{"compound": "ScGaN2", "space_group": "Pmc21", "system": "(010) surface", "method": "r²SCAN", "surface energy [J/m2]": 1.6}
{"compound": "NaLaSe2", "space_group": "R-3m", "method": "Boltzmann equation in the hybrid HSE06", "share of the lattice thermal conductivity that is tunnelling between modes at 300 K by the Boltzmann equation in HSE06 [%]": 3.07, "ratio of the best direction's lattice thermal conductivity to the worst's at 300 K by the Boltzmann equation in HSE06": 3.05, "lattice thermal conductivity in its worst direction at 300 K by the Boltzmann equation in HSE06 [W/(m K)]": 1.15, "mean width of the phonons, as a share of their frequency, at 300 K by the Boltzmann equation in HSE06 [%]": 2.80, "mean lattice thermal conductivity in HSE06 at 300 K [W/(m K)]": 2.73}
{"compound": "Ru2B3", "space_group": "P63/mmc", "method": "r²SCAN", "energy of formation [eV/atom]": -0.4}
{"compound": "ordered Mg0.6Hg0.4Se", "space_group": "#5", "method": "r2SCANh", "theoretical least direct gap [eV]": 2.05, "theoretical band gap with spin-orbit coupling [eV]": 1.95, "density [g/cm³]": 5.28, "energy above competing phases [meV/atom]": 11}
{"compound": "N2Ti3", "space_group": "#71", "method": "r²SCAN", "bulk modulus [GPa]": 215}
{"compound": "Sc5SiTe5", "space_group": "#12", "method": "r2SCAN+rVV10", "volume [Å³/atom]": 26}
{"compound": "Bi2Se3", "space_group": "R-3m", "method": "HSE06+D3", "theoretical least direct gap [eV]": 0.58, "theoretical band gap with spin-orbit coupling [eV]": 0.24, "density [g/cm³]": 7.98, "energy above competing phases [meV/atom]": -63, "experiment": "band gap 0.27 eV (tetradymite, 298 K), band gap 0.2 eV (trigonal layered, optical measurement), density 7.51 g/cm³ (tetradymite)"}
{"compound": "CaGe2O5", "space_group": "#64", "method": "r²SCAN", "density [g/cm³]": 5.05, "energy above competing phases [meV/atom]": 100, "cohesive energy [eV/atom]": 5.19, "experiment": "CaGe2O5 (phase not stated): density 4.86 g/cm³"}
{"compound": "TiW3", "space_group": "#71", "method": "r²SCAN", "volume [Å³/atom]": 16}
{"compound": "ordered ScSe0.2S0.8", "space_group": "#166", "method": "r²SCAN", "net moment [μB/atom]": 0.0}
{"compound": "As4BeSn2Zn", "space_group": "#121", "method": "HSE06", "lattice thermal conductivity along a at 300 K by the Boltzmann equation in HSE06 [W/(m K)]": 22.47, "lattice thermal conductivity along b at 300 K by the Boltzmann equation in HSE06 [W/(m K)]": 22.47, "lattice thermal conductivity along c at 300 K by the Boltzmann equation in HSE06 [W/(m K)]": 18.19, "free path beyond which half of the heat is carried at 300 K by the Boltzmann equation in HSE06 [nm]": 214.7, "mean lattice thermal conductivity with one isotope of each element at 300 K by the Boltzmann equation in HSE06 [W/(m K)]": 22.20, "share of the heat-carrying phonons' scattering that is by four-phonon collisions at 300 K by the Boltzmann equation in HSE06 [%]": 9.2}
{"compound": "Ga2O6U", "space_group": "#162", "method": "Boltzmann equation in r2SCAN+U", "share of the lattice thermal conductivity that is tunnelling between modes at 300 K by the Boltzmann equation in r2SCAN+U [%]": 4.40, "ratio of the best direction's lattice thermal conductivity to the worst's at 300 K by the Boltzmann equation in r2SCAN+U": 1.10, "lattice thermal conductivity in its worst direction at 300 K by the Boltzmann equation in r2SCAN+U [W/(m K)]": 12.83, "mean width of the phonons, as a share of their frequency, at 300 K by the Boltzmann equation in r2SCAN+U [%]": 2.04, "mean lattice thermal conductivity at 300 K by the Boltzmann equation in r2SCAN+U [W/(m K)]": 13.27, "mean lattice thermal conductivity in r2SCAN+U at 300 K in grains of 20 nm [W/(m K)]": 4.96}
{"compound": "CoNbV", "space_group": "#38", "method": "r²SCAN", "largest atomic moment [μB]": 1.48, "magnetisation [T]": 0.00, "size of the spin polarisation at Fermi level [%]": 0.00, "lead of parallel spins over the best other order [meV per magnetic atom]": -10}
{"compound": "Al2CaP2", "space_group": "#194", "method": "r²SCAN", "theoretical least direct gap [eV]": 2.09}
{"compound": "Al2CS", "space_group": "R-3m", "method": "r²SCAN", "energy of formation [eV/atom]": -0.7}
{"compound": "Hg2Te3Zn", "space_group": "#44", "method": "HSE06", "energy of formation [eV/atom]": -0.4}